First-principles data

Task: estimate the DFT (r2SCAN) result for orthorhombic CaPd5P2 (Immm, no. 71).
Answer: volume 16.4 Å³ per atom

Q: What does DFT (r2SCAN) give for hexagonal MnCu4In (P63mc, no. 186)?
A: The largest atomic moment is 4.20 μB, the magnetisation is 0.60 T, the size of the spin polarisation at Fermi level is 33 % and the lead of parallel spins over the best other order is 50 meV per magnetic atom.
Experiment gives it an ordered moment of 4.5 μB (for Mn, at 22 K, by neutron diffraction).

Q: What does hybrid DFT (HSE06) give for double perovskite Sr2ScSbO6 (P21/c, no. 14)?
A: The magnetic moment is 0.00 μB per atom.

Task: estimate the band alignment (HSE06, as a correction to r2SCAN) result for the (110) surface of Gd3FeO6 (Cmc21).
Answer: barrier for electrons from InP by HSE06 2.65 eV, barrier for holes from InP by HSE06 0.35 eV and limiting barrier from InP by HSE06 at the most stable face 0.35 eV